DFT results

lautite (CuAsS) (Pnma), (100) facet, 22.3 Å thick film; PBE+D3; work function φ: 4.31 eV
HgZn2S2Se (P3m1), P replacing Se (next to 4 Hg), 1 of 6 replaced; r2SCAN (remark: doubtful: the moment doesn't fit the electron count, so bands are partly filled on this k-mesh); total spin magnetic moment of the cell: 0.556 Bohr magnetons; largest local spin magnetic moment μ_spin: 0.072 Bohr magnetons
delta′-niobium nitride (10-10) (P6_3/mmc), 12.8 Å thick film; PBE; work function φ: 3.62 eV; vs experiment: NbN (phase not stated): work function 3.92 eV
tantalum iridium silicide TaIrSi2 (Pmn2_1), (100) facet, 8.3 Å thick film; LDA; work function φ: 4.95 eV
ordered In0.5Al0.5N (Pmn2_1); LDA; crystal density: 5.656 g/cm3; avg. NN distance rNN: 1.935 Å; a: 3.271 Å; length of lattice vector b: 5.801 Å; c-axis lattice parameter: 5.255 Å; mean separation ⟨d⟩ between aluminum and its 4 closest neighbors: 1.915 Å
YAu4Ag (F-43m), Pd substituting for Au, 1 in 16; LDA; density of states within about 0.4 eV of the Fermi energy: 0.450 states/eV per atom
intermetallic NiAl5 (100) (Cmmm), 3.9 Å thick film; SevenNet-0 (machine-learned potential); surface energy: 0.70 J m⁻²
scandium tantalum carbide ScTaC2 (R-3m); r²SCAN+SOC; density of states within about 0.2 eV of the Fermi energy: 0.125 states/eV per atom
magnesium hafnium zirconium oxide MgHfZrO5 (Amm2); PBEsol (remark: doubtful); orientationally averaged effective hole mass (harmonic average): 1.066 m₀
CdTeMoO6 (P-42_1m), freestanding sheet, N = 2 layers; LDA; calculated Eg^dir: 2.946 eV; vs experiment: bulk CdTeMoO6 (tetragonal, P-421m): band gap 3.59 eV
Ba2ZrSnO6 (P4/mmm); WC; calculated largest spacing between adjacent energy levels near the Fermi level: 2.856 eV; calculated ε(lowest unoccupied) − ε(highest occupied): 2.856 eV; vs experiment: BaZr0.5Sn0.5O3 (alloy, Pm-3m): band gap 4.2 eV (UV-vis diffuse reflectance at room temperature)
intermetallic ScTaAl2 (Pmn2_1); PBE; density of states within about 0.2 eV of the Fermi energy: 0.642 states/eV per atom